First-principles data

Compound & Space group & System & Theory & Result & lab value \\
\hline
SrMg & Pmma, #51 & - & PBEsol & lattice parameter a 5.840 Å; lattice parameter b 4.128 Å; c 5.840 Å; density 2.640 g cm⁻³; ⟨dNN⟩ 3.576 Å; mean separation ⟨d⟩ between strontium and its 8 closest neighbors 3.576 Å & - \\
Sc2AlN3 & I4/mmm & - & HSE06 & lattice parameter a 3.111 Å; c 12.99 Å; density 4.199 g cm⁻³; ⟨dNN⟩ 2.085 Å; distance from aluminum to the closest atom in its first coordination shell 2.064 Å; largest Al–ligand distance in the first coordination shell 2.199 Å & - \\
CsMgAuS₂ & Cmme, #67 & - & r²SCAN & lattice parameter a 6.409 Å; lattice parameter b 14.21 Å; c 6.021 Å; density 5.068 g cm⁻³; ⟨dNN⟩ 2.604 Å; mean separation ⟨d⟩ between sulfur and its 3 closest neighbors 2.432 Å & - \\
Cu₂HgPbS₄ & I4̄2m, #121 & pressurized to 3 GPa & r²SCAN & lattice parameter a 5.549 Å; c 11.06 Å; density 6.465 g cm⁻³; ⟨dNN⟩ 2.338 Å; distance from sulfur to the closest atom in its first coordination shell 2.266 Å; largest S–ligand distance in the first coordination shell 2.567 Å & - \\
TiRuAl₂ & I4̄m2, #119 & - & PBEsol & lattice parameter a 4.311 Å; c 6.095 Å; density 5.949 g cm⁻³; ⟨dNN⟩ 2.640 Å; mean separation ⟨d⟩ between titanium and its 8 closest neighbors 2.640 Å & - \\
Mo₄SiCN₂ & Pmm2, #25 & - & PBEsol & lattice parameter a 2.944 Å; lattice parameter b 5.851 Å; c 5.189 Å; density 8.395 g cm⁻³; ⟨dNN⟩ 2.204 Å & - \\
Sr₂H₄SeS₃ & Cm, #8 & -2% uniaxial strain parallel to [001] & r2SCAN+D3(BJ) & lattice parameter a 14.33 Å; lattice parameter b 4.728 Å; c 7.928 Å; density 2.648 g cm⁻³; ⟨dNN⟩ 1.694 Å; distance from sulfur to the closest atom in its first coordination shell 1.341 Å & - \\
delafossite copper gallium oxide & R3̄m, #166 & - & r²SCAN & lattice parameter a 2.966 Å; c 17.15 Å; density 6.302 g cm⁻³; ⟨dNN⟩ 1.884 Å; mean separation ⟨d⟩ between copper and its 2 closest neighbors 1.850 Å & a = 2.977, c = 17.171 Å (delafossite), density 6.034 g/cm³ (X-ray) \\
emplectite (CuBiS₂) & - & -0.8% uniaxial strain parallel to [001] & r²SCAN & lattice parameter a 6.235 Å; lattice parameter b 3.925 Å; c 14.34 Å; density 6.370 g cm⁻³; ⟨dNN⟩ 2.367 Å; distance from bismuth to the closest atom in its first coordination shell 2.569 Å & CuBiS2 (Pnma): a = 6.134, b = 3.911, c = 14.548 Å (diffraction, on the paper's own axes); unstrained CuBiS2 (emplectite, Pnma): density 6.393 g/cm³ (calculated from cell, X-ray) \\
NbW₄Mo & C2/m, #12 & -1.5% uniaxial strain parallel to [010] & r²SCAN & lattice parameter a 9.604 Å; lattice parameter b 4.441 Å; c 5.532 Å; density 15.93 g cm⁻³; ⟨dNN⟩ 2.729 Å; distance from niobium to the closest atom in its first coordination shell 2.744 Å & - \\
ScBiSbInO6 & R3 & - & r²SCAN & lattice parameter a 5.872 Å; c 14.98 Å; density 6.532 g cm⁻³; ⟨dNN⟩ 2.042 Å; distance from indium to the closest atom in its first coordination shell 2.116 Å; largest In–ligand distance in the first coordination shell 2.247 Å & - \\
hexagonal InGaO₃ & P6₃/mmc, #194 & (112̄0) biaxial strain, ε = -0.8% & r²SCAN & lattice parameter a 3.316 Å; c 11.97 Å; density 6.719 g cm⁻³; ⟨dNN⟩ 1.983 Å; distance from indium to the closest atom in its first coordination shell 2.180 Å; largest In–ligand distance in the first coordination shell 2.192 Å & unstrained InGaO3 (P63/mmc): a = 3.31, c = 12.039 Å (database record of J. Inorg. Nucl. Chem. 30) \\